Calculated properties

Calculations on Al2 C3 Ti5 (space group #166) with r2SCAN yield an axial thermal expansivity (1/a)(da/dT) at room temperature of 6.8 ppm/°C, an axial thermal expansivity (1/b)(db/dT) at room temperature of 6.8 ppm/°C and a c-axis CTE at room temperature of 6.2 ppm/°C.

Calculations on Mg2 Rh1 (space group #139) with r2SCAN yield an axial thermal expansivity (1/a)(da/dT) at room temperature of 14.2 ppm/°C, an axial thermal expansivity (1/b)(db/dT) at room temperature of 14.2 ppm/°C and a c-axis CTE at room temperature of 5.3 ppm/°C.

Calculations on ordered In$_{0.75}$Ga$_{0.25}$N (space group #8) with r2SCAN yield an axial thermal expansivity (1/a)(da/dT) at room temperature of 3.9 ppm/°C, an axial thermal expansivity (1/b)(db/dT) at room temperature of 4.8 ppm/°C and a c-axis CTE at room temperature of 4.3 ppm/°C.

With r2SCAN, we obtain for La3 N6 V2 (space group #139) an axial thermal expansivity (1/a)(da/dT) at room temperature of 8.5 ppm/°C, an axial thermal expansivity (1/b)(db/dT) at room temperature of 8.5 ppm/°C and a c-axis CTE at room temperature of 9.5 ppm/°C.

With r2SCAN, we obtain for B6 O18 Sr7 Zr1 (space group #148) an axial thermal expansivity (1/a)(da/dT) at room temperature of 14.2 ppm/°C, an axial thermal expansivity (1/b)(db/dT) at room temperature of 14.2 ppm/°C and a c-axis CTE at room temperature of -6.3 ppm/°C.

With r2SCAN, we obtain for SrPd2P2 (space group I4/mmm) an axial thermal expansivity (1/a)(da/dT) at room temperature of 22.0 ppm/°C, an axial thermal expansivity (1/b)(db/dT) at room temperature of 22.0 ppm/°C and a c-axis CTE at room temperature of 12.8 ppm/°C.

In experiments on La2O2S (P-3m1), the linear thermal expansion coefficient is 3 10⁻⁶/K (hexagonal, single crystal, in the basal plane) and the linear thermal expansion coefficient is 6 10⁻⁶/K (hexagonal, single crystal, along c). Calculations on hexagonal La2O2S (space group P-3m1) with r2SCAN yield an axial thermal expansivity (1/a)(da/dT) at room temperature of 9.1 ppm/°C, an axial thermal expansivity (1/b)(db/dT) at room temperature of 9.1 ppm/°C and a c-axis CTE at room temperature of 10.0 ppm/°C.

With r2SCAN, we obtain for AlTaO4 (space group Pbcn) an axial thermal expansivity (1/a)(da/dT) at room temperature of 4.5 ppm/°C, an axial thermal expansivity (1/b)(db/dT) at room temperature of 4.3 ppm/°C and a c-axis CTE at room temperature of 4.8 ppm/°C.

Calculations on Ni9 Ti2 Zr1 (space group #166) with r2SCAN yield an axial thermal expansivity (1/a)(da/dT) at room temperature of 9.3 ppm/°C, an axial thermal expansivity (1/b)(db/dT) at room temperature of 9.3 ppm/°C and a c-axis CTE at room temperature of 11.3 ppm/°C.

With r2SCAN, we obtain for LaYO2(O2) (space group Cm) an axial thermal expansivity (1/a)(da/dT) at room temperature of 7.6 ppm/°C, an axial thermal expansivity (1/b)(db/dT) at room temperature of 6.3 ppm/°C and a c-axis CTE at room temperature of 14.3 ppm/°C.

With r2SCAN, we obtain for GdGaO3 (space group Pnma) an axial thermal expansivity (1/a)(da/dT) at room temperature of 4.5 ppm/°C, an axial thermal expansivity (1/b)(db/dT) at room temperature of 10.1 ppm/°C and a c-axis CTE at room temperature of 9.9 ppm/°C.

With r2SCAN, we obtain for Ba3 O9 Sc4 (space group #148) an axial thermal expansivity (1/a)(da/dT) at room temperature of 10.9 ppm/°C, an axial thermal expansivity (1/b)(db/dT) at room temperature of 10.9 ppm/°C and a c-axis CTE at room temperature of 9.6 ppm/°C.

With r2SCAN, we obtain for chalcopyrite MgSiP2 (space group I-42d) an axial thermal expansivity (1/a)(da/dT) at room temperature of 8.4 ppm/°C, an axial thermal expansivity (1/b)(db/dT) at room temperature of 8.4 ppm/°C and a c-axis CTE at room temperature of -5.4 ppm/°C.

Experimentally, ScAlO3 (Pnma) has a linear thermal expansion coefficient of 9 10⁻⁶/K (283 to 1373 K, high-temperature X-ray powder diffraction). Calculations on orthorhombic perovskite ScAlO$_{3}$ with r2SCAN yield an axial thermal expansivity (1/a)(da/dT) at room temperature of 5.6 ppm/°C, an axial thermal expansivity (1/b)(db/dT) at room temperature of 7.0 ppm/°C and a c-axis CTE at room temperature of 9.0 ppm/°C.

With r2SCAN, we obtain for As3 Be2 P1 Si2 (space group #5) an axial thermal expansivity (1/a)(da/dT) at room temperature of 5.1 ppm/°C, an axial thermal expansivity (1/b)(db/dT) at room temperature of 5.2 ppm/°C and a c-axis CTE at room temperature of 5.0 ppm/°C.

Calculations on chalcopyrite BeSnAs$_{2}$ with r2SCAN yield an axial thermal expansivity (1/a)(da/dT) at room temperature of 6.0 ppm/°C, an axial thermal expansivity (1/b)(db/dT) at room temperature of 6.0 ppm/°C and a c-axis CTE at room temperature of 7.4 ppm/°C.